CuSCN (space group Pbca)
functional: optB88-vdW
mean atomic volume: 16.4 A^3/atom
experiment: volume = 16.53 Å³/atom (diffraction)

cubic Gd1 In3 (space group Pm-3m)
functional: HSEsol
mean atomic volume: 24.1 A^3/atom

beta-uranium trioxide
functional: r²SCANh
mean atomic volume: 15.3 A^3/atom
experiment: UO3 (Pm-3m): volume = 17.82 Å³/atom (diffraction)

monoclinic I6 Pb5 S2 (space group C2/m)
functional: r²SCAN+rVV10
mean atomic volume: 35.7 A^3/atom
experiment: volume = 35.26 Å³/atom (diffraction)

HgCl2 (space group Pnma)
functional: PET-OMATPES (a learned potential that was trained on r²SCAN), at its own relaxed structure and not DFT's
mean atomic volume: 28.4 A^3/atom
experiment: volume = 27.37 Å³/atom (diffraction)

LiCrGe2O6 pyroxene
functional: r²SCAN+D3
mean atomic volume: 10.7 A^3/atom
experiment: volume = 10.79 Å³/atom (295 K, diffraction)

rock salt lithium chloride (space group Fm-3m)
functional: PET-OMATPES (a learned potential that was trained on r²SCAN), at its own relaxed structure and not DFT's
mean atomic volume: 16.5 A^3/atom
experiment: volume = 17.00 Å³/atom (diffraction)

inverse spinel iron orthotitanate (space group Imma)
functional: r²SCANh
mean atomic volume: 10.9 A^3/atom
experiment: Fe2TiO4 (Fd-3m): volume = 11.14 Å³/atom (diffraction)

C15 LaPt2 (space group Fd-3m)
functional: RPBE
mean atomic volume: 20.7 A^3/atom
experiment: volume = 19.58 Å³/atom (diffraction)

monoclinic Ba2 Cu3 Na1 S5 (space group C2/m)
functional: BLYP
mean atomic volume: 23.2 A^3/atom
experiment: volume = 21.12 Å³/atom (150 K, diffraction)

tetragonal tungsten oxytetrachloride (space group I4)
functional: vdW-DF-cx
mean atomic volume: 24.1 A^3/atom
experiment: volume = 23.94 Å³/atom (diffraction)

NaB15 (space group Imma)
functional: LAK
mean atomic volume: 8.0 A^3/atom
experiment: volume = 7.92 Å³/atom (diffraction)

NaMgF3 (space group Pnma)
functional: B3LYP
mean atomic volume: 11.4 A^3/atom
experiment: volume = 11.15 Å³/atom (50 K, diffraction)

CsCl-type TiRu
functional: BLYP
mean atomic volume: 15.2 A^3/atom
experiment: volume = 14.47 Å³/atom (diffraction)

CsCl-type TmAu (space group Pm-3m)
functional: AM05
mean atomic volume: 21.4 A^3/atom
experiment: volume = 21.80 Å³/atom (diffraction)

γ′-tetrairon nitride (space group Pm-3m)
functional: vdW-DF3-opt2
mean atomic volume: 10.6 A^3/atom
experiment: Fe4N (P-43m): volume = 10.89 Å³/atom (diffraction)